scheelite-type NaReO4, N_O defect, 12.5% N by HSEsol -> computed maximum gap around the Fermi energy 2.098 eV, computed energy gap between occupied and unoccupied states 1.661 eV, net spin magnetisation per cell 1 μB, largest local spin magnetic moment μ_spin 0.534 μB
InOBr (Pmmn) by PBE0@PBE -> computed maximum gap around the Fermi energy 3.941 eV, computed energy gap between occupied and unoccupied states 3.941 eV
beta-MgCl2 (P-3m1), neutral Cl interstitial, under +1% of biaxial strain in the (0001) plane, 72-atom cell by DFT (LDA) -> computed maximum gap around the Fermi energy 4.358 eV, computed energy gap between occupied and unoccupied states 0.000 eV; vs experiment: undoped MgCl2 (R-3m): band gap 7.5 eV (estimated from Cl K X-ray emission and absorption spectra)
stishovite (SiO2) (P42/mnm), Sb_Si defect, 1 in 8 by LAK (remark: doubtful: the moment doesn't fit the electron count, so bands are partly filled on this k-mesh) -> computed maximum gap around the Fermi energy 2.715 eV, computed energy gap between occupied and unoccupied states 0.000 eV; vs experiment: undoped SiO2 (P42/mnm): optical gap 8.75 eV (single crystal, 290 K, optical absorption threshold)
corundum-type In2O3 (R-3c) by PBE0 -> computed maximum gap around the Fermi energy 3.447 eV, computed energy gap between occupied and unoccupied states 3.447 eV; vs experiment: band gap 3.0 eV (corundum type, approximate)
LaBiAl2O6 (I-42m) by PBE+D3(BJ) -> computed maximum gap around the Fermi energy 2.592 eV, computed energy gap between occupied and unoccupied states 2.592 eV
W2Mo2Se7Te (Pm), neutral Mo vacancy (next to 5 Se and 1 Te), 24-atom cell by rev-vdW-DF2 -> computed maximum gap around the Fermi energy 0.356 eV, computed energy gap between occupied and unoccupied states 0.000 eV
NbS2I2, nanosheet by MS2 -> computed maximum gap around the Fermi energy 1.789 eV, computed energy gap between occupied and unoccupied states 1.789 eV
MgGa2GeN4 (I-4) by HSE06@PBE -> computed maximum gap around the Fermi energy 3.278 eV, computed energy gap between occupied and unoccupied states 3.278 eV
SiS2-type BeBr2, F_i⁰ defect, 30-atom cell by r2SCAN+D3(BJ) -> computed maximum gap around the Fermi energy 5.802 eV, computed energy gap between occupied and unoccupied states 0.036 eV
WMo3S4Se4 (Pm), V_Se⁰ defect (site 4 of 4), 24-atom cell by DFT (PBE) -> computed maximum gap around the Fermi energy 0.557 eV, computed energy gap between occupied and unoccupied states 0.557 eV
Sn3Se2S4, nanosheet by DFT (PBE) -> computed maximum gap around the Fermi energy 1.273 eV, computed energy gap between occupied and unoccupied states 1.273 eV